First-principles data

Within r2SCAN, oxygen on the nitrogen site in Mo3AlC2N2 (P-3m1) (12.5% O doping) is found to have a lattice constant a of 2.890 Å, a lattice constant c of 10.93 Å, a mean distance from the doped site to its 6 nearest neighbours of 2.184 Å and a change in volume per atom of 0.431 %.
GaInNAs (P3m1) was studied in PBE, where its lattice constant a equals 3.807 Å and its lattice constant c equals 6.270 Å.
In the lab, HgS (F-43m) shows a = 5.82 Å (zincblende) and a density of 7.711 g/cm³ (metacinnabar, 298 K, X-ray cell volume). metacinnabar (HgS) was studied in LDA, where its lattice constant a equals 5.836 Å, its density equals 7.774 g/cm³, its mean distance to the nearest neighbour equals 2.527 Å and its mean distance from S to its 4 nearest neighbours equals 2.527 Å.
Within PBEsol, gold on the cadmium site in chalcopyrite SnCdSb2 ((001)-oriented, in-plane biaxial strain of +0.75%, 1 of 8 sites doped) is found to have a lattice constant a of 6.545 Å, a lattice constant c of 12.74 Å, a mean distance from the doped site to its 4 nearest neighbours of 2.670 Å and a change in volume per atom of -0.213 %.
Experimentally, Li3Sb (P63/mmc) has a = 4.7, c = 8.31 Å (Na3As type) and a density of 2.98 g/cm³ (α, X-ray density). Within PBE, hexagonal Li3Sb (P63/mmc) is found to have a lattice constant a of 4.679 Å, a lattice constant c of 8.325 Å, a density of 3.000 g/cm³, a mean distance to the nearest neighbour of 2.702 Å and a shortest distance between two atoms of 2.702 Å.
Within PBEsol, ordered Ga0.8Al0.2As (Cm) is found to have a lattice constant a of 6.941 Å, a lattice constant b of 4.007 Å and a lattice constant c of 16.51 Å.
Sulfur on the chlorine site in Ca3AsCl3 (Pm-3m) (on 1 of 12 sublattice sites) was studied in r2SCAN, where its lattice constant a equals 5.751 Å, its mean distance from the doped site to its 4 nearest neighbours equals 2.741 Å and its change in volume per atom equals -0.014 %.
A (11-20) film of SbAs (about 10 Å thick) was studied in LDA, where its lattice constant a equals 4.189 Å, its lattice constant b equals 5.816 Å, its mean distance to the nearest neighbour equals 2.630 Å and its height between the outermost atoms equals 7.824 Å.
Within r2SCAN, Br substituting for S (site 2 of 3) in Pb7S6Se (R-3m) (5.56% Br) is found to have a lattice constant a of 4.263 Å, a lattice constant c of 72.97 Å, a mean distance from the doped site to its 6 nearest neighbours of 3.212 Å and a change in volume per atom of 1.298 %.
Within PBE, N substituting for C (site 2 of 6) in HfSi5C6 (Pm) (1 in 12) is found to have a lattice constant a of 5.470 Å, a lattice constant b of 3.158 Å, a lattice constant c of 7.846 Å, a mean distance from the doped site to its 4 nearest neighbours of 1.963 Å and a change in volume per atom of -0.811 %.
Tungsten on the niobium site in A15 AlNb3 (Pm-3n) (on 1 of 24 sublattice sites) was studied in PBEsol, where its lattice constant a equals 5.132 Å, its mean distance from the doped site to its 14 nearest neighbours equals 2.955 Å and its change in volume per atom equals -0.443 %.
Within PBE, SnSi (Pmma) is found to have a lattice constant a of 4.285 Å, a lattice constant b of 4.208 Å, a lattice constant c of 12.22 Å, a density of 4.425 g/cm³, a mean distance to the nearest neighbour of 2.576 Å and a shortest distance between two atoms other than H of 2.453 Å.
Within PBE, lutetium scandium arsenide (LuScAs2) (P4/mmm) is found to have a lattice constant a of 3.963 Å, a lattice constant c of 5.602 Å, a density of 6.980 g/cm³, a mean distance to the nearest neighbour of 2.801 Å and a mean distance from As to its 6 nearest neighbours of 2.802 Å.
magnesium gallium aluminum oxide (MgGaAlO4) (Imma) was studied in PBEsol, where its lattice constant a equals 5.781 Å, its lattice constant b equals 5.859 Å and its lattice constant c equals 8.256 Å.
Calcium on the lutetium site in MgCu2-type Al2Lu (on 1 of 8 sublattice sites) was studied in r2SCAN, where its lattice constant a equals 7.737 Å, its mean distance from the doped site to its 16 nearest neighbours equals 3.276 Å and its change in volume per atom equals 1.115 %.
Experimentally, TiB2 (P6/mmm) has a = 3.03, c = 3.23 Å and a density of 4.5 g/cm³ (whisker). Within PBEsol, AlB2-type TiB2 (P6/mmm) is found to have a lattice constant a of 3.019 Å, a lattice constant c of 3.189 Å, a density of 4.584 g/cm³, a mean distance to the nearest neighbour of 1.949 Å and a mean distance from Ti to its 12 nearest neighbours of 2.362 Å.
Cu substituting for Zn (site 3 of 5) in CdZn5Se5Te (Cm) (6.67% Cu) was studied in r2SCAN, where its lattice constant a equals 15.28 Å, its lattice constant b equals 4.063 Å, its lattice constant c equals 9.836 Å, its mean distance from the doped site to its 4 nearest neighbours equals 2.429 Å and its change in volume per atom equals -0.682 %.
Within PBEsol, bismuth on the tin site in cadmium tin oxide (CdSnO3) (R32) (on 1 of 6 sublattice sites) is found to have a lattice constant a of 5.606 Å, a lattice constant c of 14.52 Å, a mean distance from the doped site to its 6 nearest neighbours of 2.240 Å and a change in volume per atom of 2.007 %.
Within PBEsol, In4PAsSb2 (Cm) (biaxially strained by +3% in the ordered crystal's own (001) plane) is found to have a lattice constant a of 15.15 Å, a lattice constant b of 4.552 Å and a lattice constant c of 7.483 Å.
As measured, Mn (body-centred cubic) has a density of 7.43 g/cm³. Mn (Fm-3m) was studied in PBEsol, where its lattice constant a equals 3.460 Å, its density equals 8.810 g/cm³, its mean distance to the nearest neighbour equals 2.447 Å and its mean distance from Mn to its 12 nearest neighbours equals 2.447 Å.
As measured, Ga2O3 (R-3c) has a = 4.979, c = 13.429 Å (α (corundum type), 297 K, X-ray diffraction). α-Ga2O3 (R-3c) was studied in PBE, where its lattice constant a equals 5.061 Å and its lattice constant c equals 13.62 Å.
Al substituting for Ge (next to 2 Ge, 2 Pd and 4 Pt) in Pt3PdGe2Si2 (Pm) (12.5% Al) was studied in r2SCAN, where its lattice constant a equals 5.664 Å, its lattice constant b equals 3.616 Å, its lattice constant c equals 6.115 Å, its mean distance from the doped site to its 8 nearest neighbours equals 2.660 Å and its change in volume per atom equals -0.458 %.
Antimony on the selenium site (site 2 of 3) in ordered CuS0.5Se0.5 (P3m1) (16.7% Sb doping) was studied in PBEsol, where its lattice constant a equals 3.798 Å, its lattice constant c equals 17.04 Å, its mean distance from the doped site to its 4 nearest neighbours equals 2.527 Å and its change in volume per atom equals 1.465 %.
Within PBEsol, a (11-20) slab of tantalum nitride (TaN) (with a thickness of about 7 Å) is found to have a lattice constant a of 2.873 Å, a lattice constant b of 5.068 Å, a mean distance to the nearest neighbour of 2.134 Å and a height between the outermost atoms of 5.670 Å.
RbC8 (P6/mmm) was studied in PBE, where its lattice constant a equals 4.974 Å, its lattice constant c equals 5.841 Å, its density equals 2.408 g/cm³, its mean distance to the nearest neighbour equals 1.638 Å and its shortest distance between two atoms equals 1.436 Å.
Within PBEsol, tungsten on the molybdenum site in potassium molybdenum sulfide (KMo3S3) (P63/m) (on 1 of 12 sublattice sites) is found to have a lattice constant a of 8.746 Å, a lattice constant c of 4.401 Å, a mean distance from the doped site to its 10 nearest neighbours of 2.606 Å and a change in volume per atom of 0.113 %.
Within PBE, tin on the arsenic site (site 2 of 3) in ordered InP0.25As0.75 (Cmm2) (16.7% Sn doping) is found to have a lattice constant a of 8.687 Å, a lattice constant b of 17.59 Å, a lattice constant c of 6.212 Å, a mean distance from the doped site to its 4 nearest neighbours of 2.811 Å and a change in volume per atom of 3.006 %.
Within PBE+D3(BJ), NbTaSe2Te2 (Cm) is found to have a lattice constant a of 13.19 Å, a lattice constant b of 3.491 Å, a lattice constant c of 6.098 Å, a density of 8.153 g/cm³, a mean distance to the nearest neighbour of 2.646 Å and a β of the conventional cell of 95.05 °.
BiAlS3 (P3m1) was studied in PBE+D3(BJ), where its lattice constant a equals 3.834 Å, its lattice constant c equals 9.289 Å, its density equals 4.665 g/cm³, its mean distance to the nearest neighbour equals 2.431 Å and its mean spacing of the layers equals 9.289 Å.
Measurements on Ge3N4 (P31c) find a = 8.202, c = 5.941 Å (α). α-Ge3N4 was studied in PBE, where its lattice constant a equals 8.295 Å and its lattice constant c equals 5.999 Å.
Within PBEsol, silicon on the aluminum site in AlNb2C MAX phase (on 1 of 8 sublattice sites) is found to have a lattice constant a of 3.093 Å, a lattice constant c of 13.71 Å, a mean distance from the doped site to its 12 nearest neighbours of 2.945 Å and a change in volume per atom of -0.644 %.
Ge substituting for Al (next to 5 Al and 6 Cu) in AlCu (P-1) (1 in 15) was studied in PBEsol, where its lattice constant a equals 4.061 Å, its lattice constant b equals 6.333 Å, its lattice constant c equals 6.314 Å, its mean distance from the doped site to its 11 nearest neighbours equals 2.728 Å and its change in volume per atom equals 0.375 %.